Simulation summary

PET-MAD-S 1.6 (machine-learned potential) predicts that orthorhombic IrCoNb2 in Pmn21 (-3% biaxial strain in the (010) plane) (remark: doubtful: it relaxed to a cell whose proportions differ from the given one's by over 8%) has a V/N of 16 Å^3/atom. DFT-PBEsol predicts that tetragonal Al5CoMn4 in P4/mmm (+1% biaxial strain in the (001) plane) has a V/N of 12 Å^3/atom. DFT-PBEsol gives thortveitite-type Sc2Ge2O7 a V/N of 12 Å^3/atom. CHGNet 0.3.0 (machine-learned potential) predicts that LaNi in Cmcm (+2% biaxial strain in the (001) plane) has a V/N of 23 Å^3/atom. DFT-r2SCAN gives orthorhombic Hf3B4 in Immm (at 10 GPa) a V/N of 11 Å^3/atom. DFT-PBEsol gives CuHgInTe3 in Cm a V/N of 31 Å^3/atom. DFT-r2SCAN predicts that tetragonal Ga2AuRh4Fe in P4/mmm has a V/N of 14 Å^3/atom. As measured, CO2 (Pa-3) at ambient pressure has a volume of 14.82 Å³/atom (150 K, diffraction). DFT (LDA) predicts that orthorhombic CO2 in Pbcn (at 8 GPa) has a V/N of 10 Å^3/atom. r2SCAN+rVV10 predicts that tetragonal Ru4CrV5 in P4/mmm has a V/N of 13 Å^3/atom. SevenNet-0 (machine-learned potential) predicts that rhombohedral Hg4Mg3Se7 in R3m (R3m order with 29% unlike pairs) has a V/N of 29 Å^3/atom. DFT (LDA) gives trigonal WTiNb2C4 in P3m1 a V/N of 12 Å^3/atom. MS2 gives Ga2AlAs3 in I-4m2 (-2.4% biaxial strain in the (001) plane) a V/N of 22 Å^3/atom. DFT-PBEsol predicts that tetragonal AgZr2Hf in P4/mmm has a V/N of 21 Å^3/atom. PET-MAD-S 1.6 (machine-learned potential) predicts that Zn3N2 in R-3c has a V/N of 11 Å^3/atom. TPSS gives tetragonal Bi2SnMg in I-42d a V/N of 39 Å^3/atom. Measurements on unstrained Li2O (Fm-3m) find a volume of 8.18 Å³/atom (diffraction). rigid-ion Morse (force field) gives Li2O in Pnma (+0.75% uniaxial strain along [001]) a V/N of 8 Å^3/atom.